Computed values

ScAu2 (space group #227) by LDA => average volume per atom 18.5 Å³/atom
GeSi2O6 (space group #21), pressure: 2 GPa by PBEsol => average volume per atom 14.4 Å³/atom
MoZrSe4 (space group #187), under biaxial strain of -1% in the (0001) plane by LDA => average volume per atom 21.4 Å³/atom
PdCuAuSn (space group #25), under biaxial strain of -1.2% in the (100) plane by r²SCAN => average volume per atom 16.2 Å³/atom
ordered Mg0.25Cd0.25Zn0.5O (space group #5), Amm2 ordering by r²SCAN => average volume per atom 13.5 Å³/atom
AuGaOTe (space group #160), pressure: 2 GPa by LDA => average volume per atom 17.2 Å³/atom
Co9Cu5 (space group #156) by PBE => average volume per atom 11.3 Å³/atom
MgSb2 (space group #11) by PET-MAD-S 1.6 (machine-learned potential) (remark: doubtful: it relaxed to a cell whose proportions differ from the given one's by over 8%) => average volume per atom 30.4 Å³/atom
SnSe2O6 (space group #205), uniaxial strain ε = -0.75% along [001] by PBEsol => average volume per atom 15.5 Å³/atom
CoRh4Al5 (space group #83) by PBEsol => average volume per atom 12.8 Å³/atom
ordered Cd0.25Hg0.5Zn0.25Te (space group #25), uniaxial strain ε = -1.2% along [001] by r²SCAN => average volume per atom 33.5 Å³/atom
TaMo5 (space group #10), uniaxial strain ε = +3% along [010] by SevenNet-l3i5 (machine-learned potential) => average volume per atom 16.3 Å³/atom
Mn3Fe5 (space group Im-3m) by MEAM (force field) => average volume per atom 11.9 Å³/atom
MnO2 (space group #141) by PET-OMat-S (machine-learned potential) (remark: not the ground state) => average volume per atom 10.9 Å³/atom [lab value: MnO2 (P42/mnm): volume = 9.30 Å³/atom (diffraction)]
Sc2InN3 (space group #164) by PBE => average volume per atom 12.0 Å³/atom
kesterite Cu2ZnSnSe4 (space group #82), uniaxial strain ε = -0.75% along [001] by PBE => average volume per atom 23.9 Å³/atom [lab value: unstrained Cu2ZnSnSe4 (I-42m): volume = 22.93 Å³/atom (diffraction)]
B1 InN by LDA => average volume per atom 12.5 Å³/atom [lab value: InN (P63mc): volume = 15.39 Å³/atom (diffraction)]
ordered YSc2.5Ga0.5N4 (space group #123) by r²SCAN => average volume per atom 12.1 Å³/atom
ordered Ga0.5Al0.5P (space group #31) by MACE-MPA-0+D3(BJ) (machine-learned potential) => average volume per atom 20.2 Å³/atom
ZnGa6SiN8 (space group #6), pressure: 6 GPa by PBEsol => average volume per atom 10.8 Å³/atom
HfZrO4 (space group Cmmm), at 8 GPa by SevenNet-0+D3(BJ) (machine-learned potential) => average volume per atom 12.4 Å³/atom
Pt3Cd3Ga2 (space group #25), pressure: 16 GPa by PBEsol => average volume per atom 15.1 Å³/atom
Sr2ZrHfO6 (space group P4mm) by SevenNet-0 (machine-learned potential) => average volume per atom 14.6 Å³/atom
ordered Mg0.75Cd0.25Se (space group #215) by PET-OMat-S (machine-learned potential) => average volume per atom 27.7 Å³/atom
SrAl2SnO6 (space group #121), pressure: 4 GPa by rigid-ion Morse (force field) => average volume per atom 10.2 Å³/atom
LaAl2 (space group #191) by LDA => average volume per atom 23.0 Å³/atom
ordered Sc0.5Al0.5N (space group #166) by PET-OMat-S+D3(BJ) (machine-learned potential) => average volume per atom 9.7 Å³/atom
ordered Ge0.625Si0.375 (space group #156), pressure: 2 GPa by TPSS => average volume per atom 21.7 Å³/atom
ordered ScGe0.5Si0.5 (space group #38), under biaxial strain of +1% in the (001) plane by MACE-MPA-0 (machine-learned potential) => average volume per atom 18.9 Å³/atom
CoAu2AgSn4 (space group #10) by MACE-MPA-0 (machine-learned potential) => average volume per atom 21.9 Å³/atom
Sn2CSi5 (space group #35), pressure: 1 GPa by LDA => average volume per atom 19.8 Å³/atom
VSe (space group #225) by PBEsol (remark: not the ground state) => average volume per atom 17.6 Å³/atom [lab value: VSe (P63/mmc): volume = 16.59 Å³/atom (diffraction)]